Simulation summary

PBEsol+DMFT predicts that Au6Mn5 in Immm, No. 71 (at 16 GPa) has a largest persistent d-electron local moment in the paramagnet of 3.617 μB and a max. instantaneous d moment of 3.742 μB.

Experiment gives unstrained TaB (Cmcm) a volume of 11.21 Å³/atom (diffraction). CHGNet 0.3.0 (machine-learned potential) gives TaB in Cmcm (-0.5% biaxial strain in the (001) plane) a volume per atom of 11.4 Å^3/atom.

DFT-r2SCAN predicts that PtPd2Au in P4/mmm, No. 123 (+3% biaxial strain in the (001) plane, other dimensions held) has a mean nearest-neighbour (NN) spacing of 2.821 Å, a d_min(Pd–first shell) of 2.797 Å and a d_max from Pd to its first coordination shell of 2.894 Å.

DFT-r2SCAN gives Cu7Au in P-6m2, No. 187 a crystal density of 10.78 g/cm3, a mean nearest-neighbour (NN) spacing of 2.552 Å, a cell length a of 5.200 Å, a unit-cell parameter c of 4.221 Å and a mean Au-site bond distance (CN = 12) of 2.612 Å.